DFT results

With DFT-PBE, we obtain for rutile VO2 (P42/mnm) (-2.4% uniaxial strain along [001]) a net magnetization of 0.3 μB/atom.

Calculations on Al$_2$Ga (P-3m1, trigonal) (-1.5% [0001] uniaxial strain) with DFT-r2SCAN yield a D(E) averaged from about 0.2 eV below to about 0.2 eV above E$_F$ of 0.361 states/eV per atom, a ⟨v$_F$⟩ of 14.60 10⁵ m/s and a uniaxial stress (+ tensile, − compressive) of -1.593 GPa.

With PBE+D3(BJ), we obtain for CdSnO$_2$ (P4/nmm, tetragonal) (fixed SnMgO$_2$ cell) a calculated minimum direct band gap of 0.861 eV.

With DFT-HSE06, we obtain for ZnHgSSe (P3m1, trigonal) a calculated minimum direct band gap of 0.828 eV.

Calculations on a 2D form of GeC (+1.6% uniaxial strain along the shortest lattice vector, other dimensions fixed) with PBE+D3 yield a total energy per atom referenced to zero strain of 5.551 meV per atom and a σ$_{2D}$ (uniaxial, tensile positive) of 2.412 N/m.

Calculations on Ba2CrSeO6 (Fm-3m) with PBE+U yield a maximum spin magnetic moment on a single atom of 3.180 μB.

Calculations on Al$_8$O$_8$TeSe$_3$ (C2/m, monoclinic) (P = 7.5 GPa) with DFT-PBEsol yield a V/N of 15 Å³ per atom.

With DFT-PBEsol, we obtain for FeCu (P-6m2, hexagonal) ((10-10) biaxial strain, ε = -1%) a D(E) averaged from about 0.2 eV below to about 0.2 eV above E$_F$ of 0.783 states/eV per atom, a ⟨v$_F$⟩ of 3.833 10⁵ m/s, a spin polarization near the Fermi level of -32.13 %, a maximum spin magnetic moment on a single atom of 2.262 μB, a total energy per atom referenced to zero strain of 1.242 meV per atom and an average in-plane stress (tensile positive) of -1.961 GPa. In experiments on unstrained Fe0.5Cu0.5 (alloy, Fm-3m), the ordered moment is 2.35 μB (for Fe, low-temperature saturation magnetization).

Calculations on CaCl2-type CaBr$_2$ with r2SCAN+D4 (remark: without LO-TO splitting) yield an ω$_{max}$(Γ) of 214 1/cm.

With PBE+D3, we obtain for CdSiN$_2$ (R3m, rhombohedral) (P = 16 GPa) a lowest optical-branch frequency at the BZ center (negative for an imaginary mode) of 88.75 1/cm.

Calculations on Hf2SnSiO8 (I-4m2) (-1% biaxial strain in the (100) plane) with HSE06@PBE yield a calculated electronic band gap of 5.2 eV.

With DFT-PBEsol, we obtain for VNbTaZrC$_4$ (R3m, rhombohedral) ((0001) biaxial strain, ε = +1%) a V/N of 11 Å³ per atom.

Calculations on NiPtCoRu (Pmmm, orthorhombic) with DFT-PBE yield a V/N of 13 Å³ per atom.

Calculations on LiF$_2$H (R-3m, rhombohedral) ((0001) biaxial strain, ε = -2%) with GW (G0W0@PBE) yield a calculated electronic band gap of 12.6 eV.

Calculations on Mo$_2$Nb (Fmmm, orthorhombic) (fixed WMo$_2$ cell) with vdW-DF-cx yield a D(E) averaged from about 0.2 eV below to about 0.2 eV above E$_F$ of 0.527 states/eV per atom and a ⟨v$_F$⟩ of 8.282 10⁵ m/s.

With DFT-r2SCAN, we obtain for AlInSb$_2$ (P3m1, trigonal) (+1.5% [11-20] uniaxial strain) a mean strain normal to the load axis of -0.373 %.

Calculations on Zn$_2$SSe (Pmn2$_1$, orthorhombic) ((010) biaxial strain, ε = +0.8%) with DFT-r2SCAN yield a calculated electronic band gap of 2.1 eV.

With DFT-PBE, we obtain for cotunnite-type CaH2 (Pnma) (-0.8% biaxial strain in the (010) plane) an a-axis lattice constant of 5.854 Å, a length of lattice vector b of 3.587 Å, a unit-cell parameter c of 6.711 Å, a crystallographic density D$_x$ of 1.984 g cm⁻³, a mean nearest-neighbour (NN) spacing of 2.282 Å and a minimum first-shell distance around Ca of 2.237 Å. In experiments on CaH2 (Pnma), a = 5.925, b = 3.581, c = 6.776 Å (diffraction, on the paper's own axes). In experiments on unstrained CaH2 (orthorhombic, Pnma), the density is 1.9 g/cm³ (calculated from unit cell).

Calculations on Sn$_2$Mo (P6$_2$22, hexagonal) with AM05 yield a V/N of 19 Å³ per atom.

Calculations on Nb$_2$TaK$_3$O$_9$ (P4/mmm, tetragonal) (+1.12% [001]/[110] shear strain) with DFT-PBEsol yield a total energy per atom referenced to zero strain of -1.136 meV per atom and a shear stress of 1.058 GPa.

Calculations on GeSi$_5$N$_8$ (Pm, monoclinic) (-1.2% [001] uniaxial strain) with HSE06@PBE yield a calculated minimum direct band gap of 5.810 eV.

With PET-OMat-S (machine-learned potential), we obtain for Mo$_3$Nb$_2$Hf$_3$N$_8$ (Pm, monoclinic) (-1.5% [100] uniaxial strain) a total energy per atom referenced to zero strain of 2.470 meV per atom and a uniaxial stress (+ tensile, − compressive) of -4.711 GPa.

Calculations on ZrSiN$_2$ (P4/mmm, tetragonal) with DFT-PBEsol yield a lowest optical-branch frequency at the BZ center (negative for an imaginary mode) of -364.3 1/cm.

With DFT-PBEsol, we obtain for ZrTeO$_5$ (Amm2, orthorhombic) a heat of formation of -1.9 eV atom⁻¹.

Calculations on SnMoS$_3$Se (Pm, monoclinic) with r2SCAN+rVV10 yield a D(E) averaged from about 0.2 eV below to about 0.2 eV above E$_F$ of 0.311 states/eV per atom.

With DFT-PBE, we obtain for cubic HfO2 (Fm-3m) (remark: doubtful: it includes the strain energy of another functional's geometry) a relative energy vs. the Pca21 polymorph of 64.53 meV per atom.

Calculations on Ge$_2$Si$_9$C (P3m1, trigonal) with rev-vdW-DF2 yield a heat of formation of 0.2 eV atom⁻¹.

Calculations on MgCaAsI (Pmm2, orthorhombic) with AM05 yield a CBM effective mass of 0.21 m_e.

Calculations on CrBaSb$_2$ (I4/mmm, tetragonal) (P = 4.5 GPa) with DFT-PBEsol yield a D(E) averaged from about 0.2 eV below to about 0.2 eV above E$_F$ of 0.676 states/eV per atom and a maximum spin magnetic moment on a single atom of 2.891 μB.

With PBE+U, we obtain for VSrF$_6$ (Cmme, orthorhombic) a net magnetization of 0.1 μB/atom.

Calculations on AsTe (P6$_3$/mmc, hexagonal) (wurtzite input cell) with PET-OMAD-S (machine-learned potential) yield a heat of formation of 0.3 eV atom⁻¹.

Calculations on LuTaO4 (P21/c) with DFT-PBEsol (remark: doubtful: it includes the strain energy of another functional's geometry) yield a heat of formation of -3.4 eV atom⁻¹.